compound, symmetry, system, method, remark, result, observed
zinc-blende SnS, -, -, vdW-DF2, -, cell volume per atom 37.8 Å3/atom, SnS (Pnma): volume = 24.54 Å³/atom (diffraction)
monoclinic ScAl3N4, "Cm, No. 8", -, vdW-DF2, doubtful, electron effective mass m* 1.10 mₑ, -
zinc-blende HgSe, F-43m, -2.4% biaxial strain in the (111) plane, PBEsol+D3(BJ)-ATM, without LO-TO splitting, top zone-centre optical mode 146 cm^-1, unstrained HgSe (F-43m): highest zone-centre phonon = 132 cm⁻¹ (far-infrared reflectivity)
hcp Li, P63/mmc, -, PET-MAD-S 1.6 (machine-learned potential), -, E − E_fcc 6.71 meV atom⁻¹, -
CrI2, P21, +1.5% biaxial strain in the (010) plane, vdW-DF-C09, -, magnetic moment 0.00 μB/atom, -
BiRuO3, R3c, -, vdW-DF-C09, -, DOS near E_F (about ±0.2 eV) 0.646 states/eV per atom, -
trigonal PtNi2, "P-3m1, No. 164", -, LDA, doubtful: it includes the strain energy of another functional's geometry, heat of formation 0.04 eV atom⁻¹, -
orthorhombic Pb2ZrTiO6, "Pmm2, No. 25", -, r²SCAN, -, minimum optical phonon frequency ω_min at the Γ point (imaginary modes negative) 32.28 cm^-1, -
hexagonal WMoSe4, "P-6m2, No. 187", (0001)-plane biaxial strain: +0.5%, PBE+D3(BJ), -, cell volume per atom 20.0 Å3/atom, -
Bi2Te3, -, "ultrathin sheet, +2.25% in-plane biaxial strain", PBE+D4, -, EA 4.64 eV, -
trigonal SnGe, "P3m1, No. 156", (0001)-plane biaxial strain: +1%, r²SCAN, -, out-of-plane strain normal to (0001) -0.354 %, -
trigonal ScBiAl2O6, "P-3m1, No. 164", -, GW (G0W0 from PBEsol), -, calculated energy band gap 2.94 eV, -
ZrSn2PtSe8, C2/m, -, PET-OMAD-S (machine-learned potential), -, minimum optical phonon frequency ω_min at the Γ point (imaginary modes negative) -76.92 cm^-1, -
orthorhombic DyMn2CoSi2, "Cmmm, No. 65", -, GGA-PBE, -, cell length a 5.344 angstrom; lattice parameter b 8.889 angstrom; c lattice constant 3.675 angstrom, -
trigonal Cd2HgZnS4, "P3m1, No. 156", "+1.6% biaxial strain in (0001), no Poisson relaxation", HSE06@PBE, -, calculated energy band gap 1.52 eV, -
monoclinic Sr2InTaO6, "C2/m, No. 12", (100)-plane biaxial strain: +1%, GGA-PBEsol, -, calculated energy band gap 3.88 eV, "unstrained Sr2InTaO6 (P21/c): band gap = 3.84 eV (powder, diffuse reflectance)"
tetragonal Ta2Cr2TiC5, "I4/mmm, No. 139", -, r²SCAN, -, heat of formation -0.45 eV atom⁻¹, -
cubic perovskite RbMnF3, -, fixed KMnF3 cell, HSEsol, -, maximum spin magnetic moment on a single atom 4.594 μB, -
WMoTe4, -, "ultrathin sheet, +1.6% in-plane biaxial strain", GGA-PBE, -, VBM depth below vacuum 4.87 eV, -
t-ZrO2, -, -1.2% axial strain in the [001] direction, rigid-ion Morse (force field), doubtful: this method may have relaxed the cell to another structure than the given one, strain energy 3.210 meV atom⁻¹; axial stress under uniaxial loading (tensile positive) -7.815 GPa, -
orthorhombic LiCuHgI4, "P222, No. 16", -, GGA-PBE, -, volumetric mass density 4.998 g/cm³; mean nearest-neighbour distance 2.704 angstrom; cell length a 6.316 angstrom; lattice parameter b 6.387 angstrom; c lattice constant 6.413 angstrom; average distance from the Li site to its 4 nearest neighbors 2.797 angstrom, -
monoclinic SnGe2SiO8, "Pm, No. 6", -, PBE+D3, -, electron effective mass m* 0.24 mₑ, -
trigonal TaSi3C2Ge2, "P3m1, No. 156", P = 15 GPa, PET-OMat-S (machine-learned potential), -, cell volume per atom 13.2 Å3/atom, -
monoclinic CsKGe2Br6, "Pm, No. 6", -2% axial strain in the [100] direction, r²SCAN, -, calculated energy band gap 3.45 eV, -